Calculated properties

Q: What does HSE06@PBE give for the (11-20) surface plane of LuY2LaO6 (P3m1, #156) (slab thickness = 3.7 Å)?
A: The calculated smallest valence-to-conduction band gap at the same k-point is 4.416 eV.

Task: estimate the PBE0@PBE result for a neutral Se-on-S antisite in Ge2SSe (Pmn21) (32-atom cell).
Answer: calculated widest band gap in the vicinity of the Fermi level 1.991 eV and calculated E_LUMO − E_HOMO 1.991 eV
Experimentally, undoped Ge2SSe (alloy, Pnma) has a band gap of 1.38 eV (polarised absorption and photoreflectance).

Q: What does MACE-MPA-0 (machine-learned potential) give for SiAs2O7 (P21/c)?
A: The mean atomic volume is 11 Å³/atom.

Q: What does PBEsol give for TaSiC2 (P3m1, #156)?
A: The lattice constant a is 3.193 Å and the c is 16.48 Å.

Task: estimate the GW (G₀W₀@PBE) result for GaIn3O6 (R3, #146).
Answer: calculated E_gap 2.4 eV

Task: estimate the PBE result for the (0 1 0) surface plane of AlIn3P4 (Cm, #8) (slab thickness = 10.3 Å).
Answer: calculated E_gap 1.2 eV
Experimentally, AlIn3P4 (alloy, P63mc) has a band gap of 2.05 eV (nanostructure, 300 K, cathodoluminescence).

Task: estimate the RPBE result for a (100) film of NbMo (about 8 Å thick, with W for the outermost Mo).
Answer: WF 3.7 eV

Q: What does LDA give for the (11-20) surface of Al2CS (R3m) (6.9 Å film) (remark: doubtful: it includes the strain energy of another functional's geometry)?
A: The γ_surf is 1.4 J/m^2.

Q: What does PBE give for the (11-20) surface of CuPt-ordered Ga2AsSb (R3m) (6.4 Å film)?
A: The CBM depth below vacuum is 4.6 eV.

Q: What does r2SCAN give for the (1 0 1) surface plane of β1-ZnPd (slab thickness = 17.7 Å)?
A: The WF is 4.7 eV.

Q: What does PBEsol give for the (0 0 1) surface plane of WGeSi (Cmcm, #63) (slab thickness = 4.6 Å)?
A: The WF is 4.7 eV.

Q: What does PBEsol give for Fe substituting for Pt in NiPtSi2 (P4mm, #99) (1 out of 8)?
A: The DOS near EF (about ±0.4 eV) is 0.225 states/eV per atom.

Q: What does r2SCAN give for N substituting for O (site 3 of 4) in Y2TaNbO8 (P2) (6.25% N)?
A: The total spin magnetic moment of the cell is 1 μ_B.

Q: What does PBEsol give for a neutral Rh vacancy in Rh2P (Fm-3m) (24-atom cell, Rh-rich)?
A: The energy of formation is 1.8 eV.

Task: estimate the WC result for neutral H at an interstitial site in Al2GaInO6 (Cm, #8) (30 atoms per supercell).
Answer: calculated widest band gap in the vicinity of the Fermi level 2.303 eV and calculated E_LUMO − E_HOMO 0.000 eV

Task: estimate the PBEsol result for the (1 0 0) surface plane of RuTaN (P4/nmm, #129) (slab thickness = 4.5 Å).
Answer: DOS near EF (about ±0.2 eV) 0.861 states/eV per atom